Simulation summary

Ta2W3Ni (space group C2, no. 5) (P = 8 GPa) was studied in PBEsol, where its average DOS within approximately ±0.2 eV of the Fermi level equals 0.887 states/eV per atom.
Within PBEsol, Mn3Si2 (space group R-3m, no. 166) is found to have a calculated band gap E_g of 0.00 eV.
Hf2Sn3S4Se6 (space group P3m1, no. 156) (+1.5% (0001) biaxial strain) was studied in PET-OMat-S+D3(BJ) (machine-learned potential), where its average volume per atom equals 24.4 Å³/atom.
Within LDA, MgCoIrSn (space group F-43m, no. 216) (lattice fixed to that of MgRuIrSn) is found to have an average DOS within approximately ±0.2 eV of the Fermi level of 0.557 states/eV per atom, an avg. Fermi velocity v_F of 3.305 10⁵ m/s, a spin polarization near the Fermi level of 24.43 % and a largest local magnetic moment (spin contribution) of 0.241 μB.
Within r²SCAN+SOC, Ti3GaC (space group Pm-3m) is found to have an average DOS within approximately ±0.2 eV of the Fermi level of 0.574 states/eV per atom.
Within r²SCAN, C8H8BrNSe2 (space group P21) (at 2 GPa) is found to have a m_e* of 1.88 m0.
Within r²SCAN, SrCaSe4 (space group C2/m) is found to have a theoretical density of 4.318 g/cm3, an average nearest-neighbour interatomic distance of 2.794 angstrom, a cell length a of 7.805 angstrom, a lattice constant b of 5.640 angstrom, a lattice parameter c of 7.759 angstrom and a β (conventional cell) of 92.83 °.
Ba2SrAlO (space group P4/mmm) was studied in r²SCAN, where its theoretical density equals 4.332 g/cm3, its average nearest-neighbour interatomic distance equals 2.874 angstrom, its cell length a equals 5.526 angstrom, its lattice parameter c equals 5.088 angstrom and its mean bond length between the Al site and its 12 nearest neighbours equals 3.806 angstrom.
FePt2 (space group I41/amd, no. 141) (spins antiparallel between neighbouring (110) planes) was studied in r²SCAN, where its average volume per atom equals 14.5 Å³/atom.
Within PBEsol, Mg2Au2Ga (space group Immm) is found to have an average DOS within approximately ±0.2 eV of the Fermi level of 0.281 states/eV per atom.
Within LDA, ZrNi2As2 (space group I4/mmm, no. 139) is found to have a formation energy of -0.61 eV atom⁻¹.
Within PBEsol, Co4PtNi5 (space group C2/m, no. 12) is found to have an average DOS within approximately ±0.2 eV of the Fermi level of 1.122 states/eV per atom, a spin polarization near the Fermi level of -70.64 % and a largest local magnetic moment (spin contribution) of 1.700 μB.
Within r²SCAN, ordered Ta1.75Nb0.25C (space group Pm, no. 6) is found to have an average DOS within approximately ±0.4 eV of the Fermi level of 0.235 states/eV per atom.
FePd4Ni4 (space group I4/mmm) (-1.5% biaxial strain in the (110) plane) was studied in BEEF-vdW, where its magnetization M equals 0.78 Bohr magnetons per atom.
Within PBEsol, CdInAsS (space group R3m, no. 160) (remark: without LO-TO splitting) is found to have an ω_max(Γ) of 270 cm^-1.
FeSi (space group P6/mmm) was studied in MS2 (remark: doubtful: it includes the strain energy of another functional's geometry), where its formation energy equals -0.12 eV atom⁻¹. In experiments on FeSi (P213), the formation enthalpy is -76.9 kJ/mol (298 K).
MgS (magnesium sulphide) (space group P3m1, no. 156) was studied in r²SCAN, where its theoretical density equals 2.062 g/cm3, its average nearest-neighbour interatomic distance equals 2.451 angstrom, its cell length a equals 4.015 angstrom, its lattice parameter c equals 26.01 angstrom and its mean bond length between the Mg site and its 4 nearest neighbours equals 2.452 angstrom. In experiments on MgS (cubic, Fm-3m), the density is 2.68 g/cm³ (298 K).
RuPt6Ni (space group P4/mmm, no. 123) was studied in r²SCAN (remark: doubtful), where its average volume per atom equals 14.7 Å³/atom.
CoCu (space group P-3m1, no. 164) was studied in r²SCAN, where its magnetization M equals 0.92 Bohr magnetons per atom.
SrS (strontium sulphide) (space group Pm-3m, no. 221) (P = 1.5 GPa) was studied in AFQMC, where its bulk modulus B_0 equals 66 GPa. Experiment gives SrS (Fm-3m) at ambient pressure a bulk modulus of 58 GPa (powder).
Sc4Pt2PdNi (space group R-3m) (at 12 GPa) was studied in r²SCAN, where its average volume per atom equals 16.1 Å³/atom.
Within N12, C10H8P3O6V (space group C2) (remark: doubtful: it includes the strain energy of another functional's geometry) is found to have a formation energy of -0.36 eV atom⁻¹.
TaNi2P2 (space group P-3m1, no. 164) was studied in SevenNet-l3i5 (machine-learned potential) (remark: without LO-TO splitting), where its ω_max(Γ) equals 376 cm^-1.
MgCdPbHgSe4 (space group I-4) (at 6 GPa) was studied in PBEsol, where its average volume per atom equals 27.2 Å³/atom.
Within HSE06, Zn3Hg2SeTe4 (space group R3m, no. 160) is found to have a formation energy of -0.47 eV atom⁻¹.
Cs2LiRhF6 (space group P-3m1) was studied in r²SCAN, where its average volume per atom equals 17.1 Å³/atom.
Ca2Ti2SnO8 (space group C2/m) was studied in r²SCAN+D3(BJ)-ATM (remark: doubtful), where its m_e* equals 2.21 m0.
Nb2MnIn (space group P4/mmm) (-1% biaxial strain in the (001) plane) was studied in r²SCAN, where its strain perpendicular to the (001) plane equals 0.745 %.
Ta6W5Ru (space group Immm) was studied in PBEsol, where its average DOS within approximately ±0.4 eV of the Fermi level equals 0.537 states/eV per atom, its G_VRH equals 110.0 GPa, its polycrystalline Young's modulus (Hill) equals 290.3 GPa, its Poisson's ratio ν_H in the Hill approximation equals 0.319, its longitudinal sound velocity v_l (polycrystalline) equals 4.816 km/s and its transverse acoustic velocity v_T in polycrystalline form equals 2.483 km/s.
Within BEEF-vdW, HfZrCoSi2 (space group I-4m2, no. 119) is found to have a magnetization M of 0.24 Bohr magnetons per atom.
Ta7Co (space group Pm-3, no. 200) (+1.5% (001) biaxial strain) was studied in PET-OMAD-S (machine-learned potential), where its average volume per atom equals 17.3 Å³/atom.
Ta4Pt5Pd (space group P4/mmm, no. 123) (uniaxial strain ε = +3% along [100]) was studied in r²SCAN+rVV10, where its average DOS within approximately ±0.2 eV of the Fermi level equals 0.652 states/eV per atom and its applied uniaxial stress (σ > 0 for tension) equals 7.966 GPa.